Calculated properties

r²SCAN50 gives CdI2-type GeI2 (space group P-3m1, #164) a calculated bandgap energy of 4.65 eV. In experiments on GeI2 (P-3m1), the band gap is 2.59 eV (optical measurement).